In experiments on MnB2 (P6/mmm), the volume is 7.93 Å³/atom (diffraction). With BEEF-vdW, we obtain for AlB2-type manganese diboride a volume of 7.7 Å3/atom.

In the lab, Co2TiSn (Fm-3m) shows a = 6.07 Å (L2_1). Calculations on Heusler Co2TiSn (space group Fm-3m) with DFT-PBEsol yield a lattice parameter a of 6.006 Å.

With r²SCANh, we obtain for bismuth orthosilicate (space group I-43d) a bulk elastic modulus of 65 GPa.

In the lab, K2WO4 (C2/m) shows a volume of 18.36 Å³/atom (diffraction). Calculations on K2WO4 (space group C2/m) with SCAN yield a volume of 17.9 Å3/atom.

With r²SCAN-L, we obtain for B11 TiAu (space group P4/nmm) a formation energy per atom of -0.40 eV atom⁻¹.

With r²SCAN+D4, we obtain for strontium germanate (space group Pm-3m) an orientation-averaged shear modulus G of 139 GPa, an isotropic Young's modulus of 337 GPa, a polycrystalline Poisson's ratio ν of 0.214, a C11 of 339 GPa, a C12 of 125 GPa and a C13 of 125 GPa.

Experimentally, Cs3Sb2Cl9 (P321) has a volume of 33.68 Å³/atom (diffraction). With revPBE+D3, we obtain for alpha-cesium antimony chloride (space group P321) a volume of 34.3 Å3/atom.

In the lab, MgTiO3 (R-3) shows a formation enthalpy of -1570 kJ/mol (298 K, Kubaschewski's thermochemical tables). With r²SCAN+D3, we obtain for ilmenite magnesium metatitanate a formation energy per atom of -3.28 eV atom⁻¹.

Experiment gives Si3N4 (Fd-3m) a band gap of 4.8 eV (c (cubic)). Calculations on spinel silicon nitride (at the r²SCAN equilibrium geometry) with G₀W₀@r²SCAN yield a theoretical band-gap energy of 5.40 eV.

Experiment gives LaOBr (P4/nmm) a = 4.159 Å (PbFCl type). Calculations on lanthanum oxybromide (space group P4/nmm) with r²SCAN+D4 yield a lattice parameter a of 4.143 Å and a length of lattice vector c of 7.494 Å.

Measurements on NaCl (Fm-3m) find a volume of 22.42 Å³/atom (295 K, diffraction). Calculations on table salt with PBE0 yield a volume of 22.5 Å3/atom.

When Bi4Ge3O12 (I-43d) is measured, a = 10.52 Å. Calculations on BGO (BGO) with r²SCAN+D4 yield a lattice parameter a of 10.491 Å.

With B3LYP, we obtain for potassium hydroxide (space group P2_1/c) a theoretical Eg (direct) of 5.63 eV.

Calculations on gadolinium monosilicide (space group Pnma) with DFT-PBE yield a formation energy per atom of -0.81 eV atom⁻¹.

When Ba2SmInTe5 (Cmc21) is measured, a = 4.535, b = 20.151, c = 14.086 Å (153 K, diffraction, on the paper's own axes). Calculations on Ba2SmInTe5 (space group Cmc2_1) with MS2 yield a lattice parameter a of 4.574 Å, a unit cell dimension b of 20.416 Å and a length of lattice vector c of 14.114 Å.

With HSE06+D3, we obtain for barium disilicate (space group Pnma) a clamped-ion dielectric permittivity ε(∞) of 2.59.

Measurements on K3SmAs2S8 (C2/c) find a band gap of 2.2 eV (UV/vis/NIR spectroscopy). With LC-ωPBE, we obtain for K3SmAs2S8 (space group C2/c) (structure from r2SCAN with the rVV10 vdW correction) (remark: 4f levels left out) a theoretical band-gap energy of 7.88 eV.

Experiment gives ThO2 (Fm-3m) a = 5.57 Å (fluorite type). With vdW-DF2, we obtain for cubic thorium oxide a lattice parameter a of 5.730 Å.

Experimentally, ZrC (Fm-3m) has a volume of 12.98 Å³/atom (298 K, diffraction). Calculations on rock-salt ZrC (space group Fm-3m) with r²SCANh yield a volume of 13.0 Å3/atom.

In the lab, SnCl2 (Pnma) shows a band gap of 3.9 eV (300 K, diffuse reflectance). Calculations on PbCl2-type tin(II) chloride (structure from r2SCAN with the rVV10 vdW correction) with DD-r²SCANH with spin-orbit coupling yield a theoretical Eg (direct) of 4.82 eV.

Measurements on BaYb2CuO5 (Pnma) find a = 12.065, b = 5.615, c = 7.057 Å (diffraction, on the paper's own axes). With RPBE, we obtain for green phase BaYb2CuO5 a lattice parameter a of 12.273 Å, a unit cell dimension b of 5.692 Å and a length of lattice vector c of 7.387 Å.

When MnPS3 (C2/m) is measured, the band gap is 3.0 eV (monoclinic). With r²SCANh, we obtain for manganese phosphorus trisulfide (space group C2/m) (structure from r2SCAN with the rVV10 vdW correction) a theoretical band-gap energy of 2.79 eV.

Calculations on dioptase (CuSiO3·H2O) with BLYP yield a local spin moment on Cu of 0.59 μB.

When RuGe (P213) is measured, a = 4.846 Å (FeSi type, x-ray diffraction). Calculations on FeSi-type RuGe with vdW-DF-cx yield a lattice parameter a of 4.837 Å.

In experiments on Nd2Te3 (Pnma), a = 12.186, b = 4.387, c = 11.869 Å (153 K, diffraction, on the paper's own axes). With DFT-PBE, we obtain for Nd2Te3 (space group Pnma) a lattice parameter a of 12.369 Å, a unit cell dimension b of 4.437 Å and a length of lattice vector c of 12.018 Å.

As measured, NaI (Fm-3m) has a static permittivity of 7.26 (NaCl type, infrared reflectivity oscillator fit). Calculations on NaI (space group Fm-3m) with DFT (LDA) yield a static dielectric constant κ of 6.9.

Experiment gives Ba (Im-3m) a C44 of 9.5 GPa (300 K, inelastic neutron scattering). Calculations on barium metal (space group Im-3m) with rVV10 yield a C33 of 13.3 GPa, a C44 of 11.2 GPa and a C66 of 11.2 GPa.

Measurements on GaTe (C2/m) find a band gap of 1.8 eV (layered, 0 K). Calculations on alpha-gallium(II) telluride with vdW-DF2 yield a theoretical band-gap energy of 0.29 eV.

Experimentally, Ni2MnSn (Fm-3m) has a = 6.059 Å (D0_3). Calculations on Heusler Ni2MnSn (space group Fm-3m) with optB88-vdW yield a lattice parameter a of 6.047 Å.

When BaTiO3 (P4mm) is measured, a = 4.01 Å. With rev-vdW-DF2, we obtain for tetragonal barium titanium oxide a lattice parameter a of 3.979 Å and a length of lattice vector c of 4.082 Å.

Experiment gives CsPbI3 (Pnma) a formation enthalpy of -538.9 kJ/mol (solution calorimetry in DMSO). With DFT (LDA), we obtain for δ-caesium lead iodide (space group Pnma) a formation energy per atom of -1.02 eV atom⁻¹.

Experimentally, BaI2 (Pnma) has a = 8.922, b = 5.304, c = 10.695 Å (quoted from Brackett et al., on the paper's own axes). With BLYP, we obtain for PbCl2-type barium iodide a lattice parameter a of 9.131 Å, a unit cell dimension b of 5.682 Å and a length of lattice vector c of 11.467 Å.